Computed values

* orthorhombic rubidium stannate (space group Cmcm): r2SCAN+rVV10 V/N 18.8 Å³/atom
* FeCl3 (space group R-3c): r2SCAN+rVV10 V/N 20.8 Å³/atom; vs experimental value: FeCl3 (R-3): volume 23.12 Å³/atom (diffraction)
* LiGeI3 (space group R3m): r2SCAN+D4 theoretical smallest direct bandgap minus fundamental bandgap of an isolated layer 0.00 eV, isolated-layer ionization energy IE (work function if metallic) 6.58 eV, work function difference ΔΦ between the two faces of a free-standing layer 1.21 eV, theoretical ΔEg (free-standing 1L − bulk) -0.13 eV, net magnetic moment per unit area of a freestanding monolayer 0 μB per nm²
* orthorhombic LuSCl (space group Pmmn): HSE theoretical direct band gap 3.86 eV
* monoclinic Cs3NiSiO5 (space group P21): r2SCAN+U volumetric mass density 4.52 g/cc
* monoclinic Na2Fe5O8 (space group C2): r²SCAN noncollinear (NCL) energy gain ΔE vs. the lowest collinear (CL) state 0.0 meV per magnetic atom, noncollinear stabilization energy with the crystal structure held fixed 0.0 meV per magnetic atom, energy gain of noncoplanar order over the lowest coplanar or collinear state 0.0 meV per magnetic atom, energy gain of the lowest magnetic state found (collinear or noncollinear) over the trial's own order 0.0 meV per magnetic atom, m_net per magnetic atom (spins free to rotate) 0.80 Bohr magnetons, magnetisation with non-collinear order allowed 0.23 T
* tetragonal K3PdH5 (space group P4/mbm): r²SCAN V/N 17.3 Å³/atom; vs experimental value: volume 17.83 Å³/atom (diffraction)
* orthorhombic Ca2VN3 (space group Cmcm): r²SCAN formation enthalpy -1.27 eV per atom
* monoclinic BeSnF4 (space group P21/m): rev-vdW-DF2 net magnetic moment μ 0.00 μB per atom
* tetragonal Gd2Ru5Ga9 (space group I4/mmm): r²SCAN net magnetic moment μ 0.00 μB per atom
* TaNSe (space group P3m1): r2SCAN+rVV10 theoretical band-gap energy 0.44 eV
* orthorhombic manganese(II) chromate (space group Cmcm): PBE+U volumetric mass density 3.47 g/cc
* tetragonal Ti4WSi3 (space group I4/mcm): r²SCAN shear modulus of elasticity 112.1 GPa, Young's modulus of elasticity 276 GPa
* orthorhombic KPbBi (space group Pnma): r2SCAN+rVV10 formation enthalpy -0.37 eV per atom
* orthorhombic LaBC5 (space group C2221): PET-OMat, quasi-harmonic to first order (on a structure that the potential relaxed and DFT didn't) αL (directional avg., 300 K, ML potential) 5.5 10⁻⁶/K, average Grüneisen parameter at room temperature from a machine-learning potential 1.07, linear thermal expansion coefficient along the a axis at room temperature from a machine-learning potential -2.2 10⁻⁶/K, linear thermal expansion coefficient along the b axis at room temperature from a machine-learned potential -1.1 10⁻⁶/K, thermal expansion coefficient along the c axis at room temperature from a machine-learned potential 19.7 10⁻⁶/K
* hexagonal HgZrTe2 (space group P63/mmc): r²SCAN volumetric mass density 6.92 g/cc, ΔE vs. competing phases 31 meV atom⁻¹, E_coh 3.44 eV per atom, electronic density of states at the Fermi level N(EF) 0.14 per eV per atom
* Cs2TeI5Br (space group I4mm): HSE theoretical band-gap energy 1.83 eV
* Ca2AuBi (space group Cmcm): GGA-PBE V/N 28.2 Å³/atom
* monoclinic aluminium orthoborate (space group C2/c): HSE formation enthalpy -2.79 eV per atom
* tetragonal Mg2ThTe4 (space group I422): r2SCAN+rVV10 V/N 30.4 Å³/atom
* monoclinic Rb2KLuBr6 (space group P21/c): r2SCAN+rVV10 volumetric mass density 4.19 g/cc, ΔE vs. competing phases 9 meV atom⁻¹, E_coh 3.66 eV per atom
* rhombohedral HfVF6 (space group R-3): r²SCAN volumetric mass density 4.40 g/cc, ΔE vs. competing phases 0 meV atom⁻¹, E_coh 5.73 eV per atom
* tetragonal Tl2MgBr4 (space group I4/mmm): r2SCAN+rVV10 volumetric mass density 5.64 g/cc, ΔE vs. competing phases 50 meV atom⁻¹, E_coh 3.02 eV per atom
* scheelite-type barium molybdate(VI): r2SCANh formation enthalpy -2.74 eV per atom; vs experimental value: formation enthalpy -370 kcal/mol (298 K)